We ran PET-MAD-S 1.6 (machine-learned potential) on the (11-20) surface of CsInBiH in P3m1 (4.8 Å film) and found that its E_surf is 0.36 J/m2. When a neutral S self-interstitial (S_i) in Zn7S4Se3 in Cm (28-atom cell, chemical potentials of the pure elements) is calculated with r2SCAN, the E_f is 2.11 eV. When Cu2CdGeSeTe3 in Cm is calculated with HSE06, the calculated smallest valence-to-conduction band gap at the same k-point is 0.742 eV. When a (0001)-oriented surface of Mg3La in P6_3/mmc (d_slab = 5.2 Å) is calculated with sX-LDA (remark: doubtful: it includes the strain energy of another functional's geometry), the E_surf is 0.85 J/m2. When Cd substituting for V in tetragonal zircon BiVO4 in I41/amd (1 in 6) is calculated with HSE06, the calculated widest DOS gap near the Fermi level EF is 1.913 eV and the calculated energy of the lowest unoccupied state relative to the highest occupied state is 0.000 eV. We ran r2SCAN on Au7Ag2 in P-31m and found that its lattice constant a is 5.017 angstrom and its lattice parameter c is 7.215 angstrom. We ran PBEsol on BaPbIn4O8 in P2/m and found that its ΔEf is -1.63 eV per atom. When a (11-20)-oriented surface of ScS (scandium monosulphide) in P6_3/mmc (d_slab = 5.4 Å) is calculated with HSE06, the DOS near EF (about ±0.4 eV) is 0.364 states/eV per atom. When a neutral H interstitial (H_i) in SrAu2In in P6_3/mmc (supercell size: 32 atoms) is calculated with BEEF-vdW, the DOS near EF (about ±0.4 eV) is 0.449 states/eV per atom. When Zr2CoGe in Pmc2_1 is calculated with r2SCAN, the ΔEf is -0.60 eV per atom. When Ti7Fe4Co2 in C2/m is calculated with PBEsol, the volume per atom is 13.1 Å^3/atom. When a neutral vacancy on the Se sublattice (VSe) (next to 1 Sn and 2 Ta) in TaSn3S4Se4 in P2/m (supercell size: 24 atoms) is calculated with HISS, the DOS near EF (about ±0.4 eV) is 0.115 states/eV per atom. When a neutral Cu interstitial in Na2LiIrCl6 in R3 (40-atom cell) is calculated with r2SCAN (remark: doubtful), the total magnetization of the cell is 1 μB and the max. atomic spin moment ms is 0.226 μB. When Nb2Se in P4/nmm is calculated with rVV10, the calculated VBM–CBM gap is 0.00 eV. We ran r2SCAN on ordered Sr0.8Ca0.2S in I4/mmm (remark: doubtful) and found that its electron effective mass is 0.42 m_0. We ran PBEsol on MnCu2O5 in C2/m and found that its DOS near EF (about ±0.4 eV) is 0.527 states/eV per atom. When a 2D form of GeSe (germanium(II) selenide) in R-3m (N = 2 layers) is calculated with LDA, the harmonic average of the effective mass of holes over crystal directions is 0.223 m_0. When L12 VPd3 is calculated with PBEsol, the volume per atom is 14.1 Å^3/atom. In experiments on VPd3 (I4/mmm), the volume is 14.34 Å³/atom (diffraction). When the (110) surface of IrRhZnAl in F-43m (10.5 Å film) is calculated with PBEsol, the E_vac − EF is 4.90 eV. When CsTl3Cd2Ti2O8 in P-4 is calculated with MACE-MPA-0 (machine-learned potential), the highest zone-center phonon frequency of the computed cell is 704.3 cm-1. When a (001)-oriented surface of Zr8CN2 in C2/m (d_slab = 14.6 Å) is calculated with vdW-DF2, the calculated VBM–CBM gap is 0.00 eV. We ran HSE06 on an Al substitutional on Zn (AlZn) in ordered Hf0.5Zr0.5Zn2 in F-43m (1 out of 16) and found that its DOS near EF (about ±0.4 eV) is 0.810 states/eV per atom. When a neutral vacancy on the Ta sublattice (VTa) (site 1 of 3) in TiTa3Nb2C3 in P3m1 (supercell size: 36 atoms) is calculated with r2SCAN+rVV10, the DOS near EF (about ±0.4 eV) is 0.535 states/eV per atom. When a neutral H interstitial in Y2ZnIn in Fm-3m (32-atom cell) is calculated with r2SCAN, the maximum change in position of a host atom is 0.275 angstrom.